Simulation summary

- trirutile-type NiTa$_2$O$_6$: HISS calculated widest gap near the Fermi level 5.160 eV, calculated gap between filled and empty levels 5.160 eV, largest spin moment on one atom 1.781 μB; vs experiment: ordered moment 1.93 μB (tri-rutile, for Ni, 2 K, neutron powder diffraction)
- tetragonal Ca$_8$Bi$_5$S [No. 82]: optB88-vdW density of states within about 0.4 eV of the Fermi level 0.430 states/eV per atom
- tetragonal ScTi$_2$PtN [No. 140]: PET-OMAD-S (machine-learned potential) (remark: without LO-TO splitting) highest zone-center phonon frequency 569 cm-1
- tetragonal HfIn$_2$ [No. 123], point defect Sn$_{\mathrm{In}}$, 1 in 16: HSE06 density of states within about 0.4 eV of the Fermi level 0.553 states/eV per atom